Computed values

* cubic CsPbI3: LDA (remark: without LO-TO splitting) highest optical phonon frequency at Γ 102 1/cm
* theta-CuGa2 in #123: PET-OMat-S (machine-learned potential) (remark: without LO-TO splitting) highest optical phonon frequency at Γ 223 1/cm
* tetragonal Sn-Bi compound SnBi in #119, +1.2% isotropic strain within the (100) plane: PBE (remark: without LO-TO splitting) highest optical phonon frequency at Γ 83 1/cm
* hunchunite (Au2Pb), +0.8% isotropic strain within the (001) plane: r2SCAN (remark: doubtful: the k-mesh, or the interpolation on it, may be too coarse; without LO-TO splitting) highest optical phonon frequency at Γ 171 1/cm
* orthorhombic Li-Pd-Cu compound LiPdCu in #74: PBEsol (remark: without LO-TO splitting) highest optical phonon frequency at Γ 351 1/cm
* D022 TaAl3: EAM (force field) (remark: without LO-TO splitting) highest optical phonon frequency at Γ 277 1/cm
* SnSiC2 in R3m, +2.4% biaxial strain in the (0001) plane, other dimensions held: PBEsol (remark: without LO-TO splitting) highest optical phonon frequency at Γ 777 1/cm
* tetragonal InNbS4 (indium niobium sulfide) in #82: MACE-MPA-0 (machine-learned potential) (remark: without LO-TO splitting) highest optical phonon frequency at Γ 400 1/cm
* tetragonal Mg4YNbO8 (magnesium yttrium niobium oxide) in #82: SevenNet-l3i5 (machine-learned potential) (remark: without LO-TO splitting) highest optical phonon frequency at Γ 798 1/cm
* monoclinic Cd1 Ge1 H2 O4 in #6: MACE-MPA-0 (machine-learned potential) (remark: without LO-TO splitting) highest optical phonon frequency at Γ 2795 1/cm
* trigonal Eu1 Ge1 N2 in #156: PET-OMat-S (machine-learned potential) (remark: without LO-TO splitting) highest optical phonon frequency at Γ 694 1/cm
* CaF2-type NiSi2, (111) plane strained biaxially by +2%, remaining dimensions unchanged: SevenNet-l3i5 (machine-learned potential) (remark: without LO-TO splitting) highest optical phonon frequency at Γ 255 1/cm
* NiO2 (nickel oxide), two-dimensional (2D) nanosheet, +3% in-plane biaxial strain: PBEsol (remark: without LO-TO splitting) highest optical phonon frequency at Γ 630 1/cm
* trigonal SnZnO2 (tin zinc oxide) in #156: SevenNet-l3i5 (machine-learned potential) (remark: without LO-TO splitting) highest optical phonon frequency at Γ 505 1/cm
* TaMoC2 in P4/mmm: PET-OMat-S (machine-learned potential) (remark: without LO-TO splitting) highest optical phonon frequency at Γ 563 1/cm
* rhombohedral Se1 Sn1 Te1 in #160: rev-vdW-DF2 (remark: without LO-TO splitting) highest optical phonon frequency at Γ 155 1/cm
* WMoTe4 in P-6m2: rev-vdW-DF2 (remark: without LO-TO splitting) highest optical phonon frequency at Γ 283 1/cm
* rhombohedral Ge1 O6 Sn1 Zn2 in #146: MACE-MPA-0 (machine-learned potential) (remark: without LO-TO splitting) highest optical phonon frequency at Γ 607 1/cm
* sphalerite (ZnS), -0.8% [001] uniaxial strain: PBE (remark: without LO-TO splitting) highest optical phonon frequency at Γ 262 1/cm [experiment: unstrained ZnS (F-43m): highest zone-centre phonon 278 cm⁻¹ (at 16 K, by Raman scattering)]
* NaSrIn3P4 in P-43m: RPBE+D3 (remark: without LO-TO splitting) highest optical phonon frequency at Γ 354 1/cm
* tetragonal Ba2NbZrO6 (barium niobium zirconium oxide) in #123: PBEsol (remark: without LO-TO splitting) highest optical phonon frequency at Γ 648 1/cm
* KBiHf2O6 in Amm2: MACE-MPA-0+D3(BJ) (machine-learned potential) (remark: without LO-TO splitting) highest optical phonon frequency at Γ 769 1/cm
* tetragonal SnZnS2 (tin zinc sulfide) in #99: rev-vdW-DF2 (remark: without LO-TO splitting) highest optical phonon frequency at Γ 276 1/cm
* Sb4O3S3 in C2: PBE+D3(BJ) (remark: without LO-TO splitting) highest optical phonon frequency at Γ 572 1/cm
* tetragonal Li6HgO4 (lithium mercury oxide) in #137: PBE (remark: without LO-TO splitting) highest optical phonon frequency at Γ 634 1/cm
* cubic Ti-Co-Al compound TiCo4Al in #216: MACE-MPA-0 (machine-learned potential) (remark: without LO-TO splitting) highest optical phonon frequency at Γ 378 1/cm
* B1 PbSe, +1% isotropic strain within the (001) plane: PBEsol (remark: without LO-TO splitting) highest optical phonon frequency at Γ 57 1/cm [experiment: unstrained PbSe (Fm-3m): zone-centre TO phonon 44 cm⁻¹ (300 K)]
* rhombohedral GaP (gallium phosphide) in #166, -0.75% isotropic strain within the (0001) plane: PBEsol (remark: without LO-TO splitting) highest optical phonon frequency at Γ 462 1/cm [experiment: unstrained GaP (zincblende, F-43m): highest zone-centre phonon 365 cm⁻¹ (quoted experimental phonon frequency)]
* InSn in Cmme, at 1 GPa: MACE-MPA-0 (machine-learned potential) (remark: doubtful: it relaxed to a cell whose proportions differ from the given one's by over 8%; without LO-TO splitting) highest optical phonon frequency at Γ 106 1/cm
* rhombohedral Ba1 F6 Ge1 in #166, +0.8% isotropic strain within the (0001) plane: PBE (remark: without LO-TO splitting) highest optical phonon frequency at Γ 592 1/cm
* cubic Ni-V compound NiV2 in #225: r2SCAN (remark: without LO-TO splitting) highest optical phonon frequency at Γ 236 1/cm
* cubic Ru-Ni-Sn compound RuNi2Sn in #225: SevenNet-l3i5 (machine-learned potential) (remark: without LO-TO splitting) highest optical phonon frequency at Γ 179 1/cm